Computed values

| Formula | Symmetry | System | Method | Remark | Result | expt. |
|---|---|---|---|---|---|---|
| Y₄Fe₉Si₅ | R3m | - | DFT-PBE | - | maximum spin magnetic moment on a single atom 1.700 Bohr magnetons | - |
| OsAgS₃ | R3c | - | WC | - | formation energy per atom 0.0 eV atom⁻¹ | - |
| Mg₆AuCu | P4/mmm | - | DFT-PBEsol | - | density of states N(E) averaged over approximately E_F ± 0.2 eV 0.342 states/eV per atom | - |
| In₃Pb | Cmmm | in the In₃Ga lattice | DFT-PBEsol | without LO-TO splitting | highest Γ-point phonon frequency 140 1/cm | - |
| Al2PAs | Cm | - | DFT-PBEsol | - | theoretical smallest direct gap 1.687 eV | - |
| PtCoAl₂ | P4/mmm | - | DFT-PBE | - | density of states N(E) averaged over approximately E_F ± 0.2 eV 0.332 states/eV per atom; average electron speed at the Fermi level 6.674 10⁵ m/s; DOS spin polarization near E_F 22.70 %; maximum spin magnetic moment on a single atom 0.781 Bohr magnetons | - |
| TiWCN | P3m1 | - | DFT (LDA) | - | density of states N(E) averaged over approximately E_F ± 0.2 eV 0.544 states/eV per atom; average electron speed at the Fermi level 2.389 10⁵ m/s; maximum spin magnetic moment on a single atom 0.000 Bohr magnetons | - |
| V₂CSi | R3̄m | ε_biax = +2.25% in the (0001) plane | rSCAN | doubtful: the average over energy may be far from the value at the Fermi level itself, and can even change the other way | density of states N(E) averaged over approximately E_F ± 0.2 eV 0.996 states/eV per atom | - |
| InGaAl₄N₆ | Cm | - | PET-MAD-S 1.6 (machine-learned potential) | - | B_0 191 GPa | - |
| TiMoCo₂Si₂ | Pmc2₁ | at 4 GPa | DFT-PBE | - | theoretical bandgap energy 0.0 eV | - |
| L12 Pt₃In | - | - | CHGNet 0.3.0 (machine-learned potential) | - | cell volume per atom 17 Å3/atom | volume 15.86 Å³/atom (diffraction) |
| SnSiO4 | F-43m | - | PW91 | doubtful | harmonic mean of the directional hole effective masses 2.173 mₑ | - |
| cubic indium monophosphide | F4̄3m | ε_[111] = -2%, uniaxial | Vashishta (force field) | - | strain energy 2.960 meV/atom; longitudinal stress in uniaxial tension (+) or compression (−) -1.841 GPa | - |
| TiBr₂ (titanium(II) bromide) | Fm3̄m | - | DFT-PBE | - | cell volume per atom 25 Å3/atom | - |
| rocksalt germanium(II) selenide | - | - | RPBE | - | cell volume per atom 24 Å3/atom | GeSe (Pnma): volume 22.57 Å³/atom (diffraction) |
| CuAu-ordered Ga2AsSb | P-4m2 | +3% biaxial strain in the (001) plane | DFT-PBEsol | without LO-TO splitting | highest Γ-point phonon frequency 235 1/cm | - |